Simulation summary

At the PET-OMat-S (machine-learned potential) level, Mo2Nb3N5 in P-6m2, hexagonal shows a volume of 10.7 Å³/atom.

According to r2SCAN meta-GGA, CsRbCa2AsSb in P4mm, tetragonal has a formation energy from the elements of -1.03 eV per atom.

According to DFT (PBEsol), NaSbTi2O6 in C2/m, monoclinic has a volume of 14.6 Å³/atom.

At the PBEsol+SOC level, MgVI4 in P2/m, monoclinic shows a net magnetic moment μ of 0.50 μ_B/atom.

According to PET-OMAD-S (machine-learned potential), MgZnSeTe in R3m, rhombohedral has a minimum optical phonon frequency ω_min at the Γ point (imaginary modes negative) of 43.38 cm^-1, an average κ_L at 300 K of 10.45 W/m-K, a κ_L perpendicular to c at 300 K of 11.28 W/m-K, a κ_L,c(300 K) of 8.769 W/m-K and a directionally averaged lattice thermal conductivity at 300 K without isotope scattering of 10.78 W/m-K.

At the DFT (PBEsol) level, ZnGa2ZrN4 in I-4, tetragonal shows an electron band mass of 0.40 m_e.

According to DFT-LDA, Ti2ZrC3 in Immm, orthorhombic has a density of states within about 0.2 eV of the Fermi energy of 0.153 states/eV per atom.

According to RPA@r²SCAN, YAgO2 in C2/m, monoclinic has a formation energy from the elements of -2.49 eV per atom.

At the GFN1-xTB (tight binding) level, BeTe in F-43m, cubic (uniaxial strain ∥ [001]: -0.5%) shows a volume of 21.4 Å³/atom.

At the rVV10 level, TiTaPd2Si2 in Amm2, orthorhombic (at the lattice parameters of TiTaNi2Si2) shows a density of states within about 0.2 eV of the Fermi energy of 0.610 states/eV per atom.

According to HSE06 hybrid DFT, Ba4AsTe2I in I4/mmm (on the lattice of Ba4SbTe2I) has a theoretical E_gap of 1.47 eV.

According to DFT (PBEsol), Ca2MgAl6C6 in P-31m, trigonal has an electron band mass of 0.39 m_e.

According to SCAN+rVV10, Ga4B2N4AsP in Cm, monoclinic has an electron band mass of 0.22 m_e.

According to r2SCAN meta-GGA, CuAlTe2 in R3m, rhombohedral (uniaxial strain ∥ [1-100]: +3%) has a density of states within about 0.2 eV of the Fermi energy of 0.067 states/eV per atom, an E_strain of 4.978 meV atom⁻¹ and a σ (uniaxial, tension positive) of 1.946 GPa.

At the DFT (PBEsol) level, NbIrGa in P-62m, hexagonal shows an elastic constant C33 of 363.1 GPa, an elastic constant C44 of 96.45 GPa, a Poisson's ratio (Voigt–Reuss–Hill average) of 0.303, a longitudinal sound velocity v_l (polycrystalline) of 5.377 km s⁻¹, a transverse elastic wave velocity in the polycrystal of 2.857 km s⁻¹ and a Θ_D (elastic) of 383.5 K.

According to mBEEF, AgMgRhH6 in F-43m, cubic has an electron band mass of 0.62 m_e.

According to MN12-SX, Hf3PtSe6Te2 in P2/m has a theoretical minimum direct energy gap of 0.451 eV.

According to MS2, Nb4GaSi in I422 (on the lattice of Zr4GaSi) has a density of states within about 0.2 eV of the Fermi energy of 0.789 states/eV per atom.

According to r²SCAN+rVV10, Sn4Se3S in Cm, monoclinic has a volume of 26.2 Å³/atom.

According to HSE06 hybrid DFT, Hf4PbGe in I422 has a theoretical E_gap of 0.00 eV.

According to DFT (PBEsol), Ca3SiO in Imma, orthorhombic has a volume of 20.2 Å³/atom. Measurements on Ca3SiO (Pnma) find a volume of 20.98 Å³/atom (diffraction).

At the r2SCAN meta-GGA level, KTlSeS in Ima2 shows a cell length a of 7.026 Å, a b-axis length of 8.000 Å, a c-axis length of 7.988 Å, a volumetric mass density of 5.244 g/cc, an average distance from each atom to its closest neighbor of 2.818 Å and a minimum distance from Tl to its nearest neighbors of 2.584 Å.

At the TM level, ScCo3B2 in P6/mmm, hexagonal shows a density of states within about 0.2 eV of the Fermi energy of 0.531 states/eV per atom.

At the B1WC level, InB4NAs4 in R3m, rhombohedral shows a theoretical minimum direct energy gap of 1.066 eV.

According to rVV10, Ar in Pm-3n, cubic (under 1.5 GPa) (remark: doubtful: two programs disagree under rVV10) has a minimum optical phonon frequency ω_min at the Γ point (imaginary modes negative) of 35.02 cm^-1.

At the DFT (PBEsol) level, In5As2Sb3 in Imm2, orthorhombic shows a minimum optical phonon frequency ω_min at the Γ point (imaginary modes negative) of 34.33 cm^-1.

According to PET-MAD-S 1.6 (machine-learned potential), BeSO4 in I-4 (at 3 GPa) has an average κ_L at 300 K of 21.25 W/m-K, a κ_L perpendicular to c at 300 K of 21.29 W/m-K, a κ_L,c(300 K) of 21.18 W/m-K and a directionally averaged lattice thermal conductivity at 300 K without isotope scattering of 21.32 W/m-K.

According to DFT (PBEsol), FeB-type MnB has a minimum optical phonon frequency ω_min at the Γ point (imaginary modes negative) of 239.4 cm^-1.

At the DFT (PBEsol) level, Mg2Si2GeO8 in C2, monoclinic shows a directional harmonic mean hole mass ⟨1/m_h*⟩⁻¹ of 2.827 m_e, a Voigt–Reuss–Hill shear modulus of 70.96 GPa, a VRH Young's modulus of 186.9 GPa, a Poisson's ratio (Voigt–Reuss–Hill average) of 0.317 and a longitudinal sound velocity v_l (polycrystalline) of 8.023 km s⁻¹.

At the CAM-B3LYP level, PbCdSe2 in P-4m2, tetragonal shows a theoretical E_gap of 3.77 eV.

At the r²SCAN+D3(BJ)-ATM level, AgGaSe2O8 in C2/m, monoclinic ((001) in-plane biaxial strain of -1%) shows a volume of 12.9 Å³/atom.

According to DFT (PBEsol), LuGaB2O6 in R-3, rhombohedral has a volume of 9.9 Å³/atom.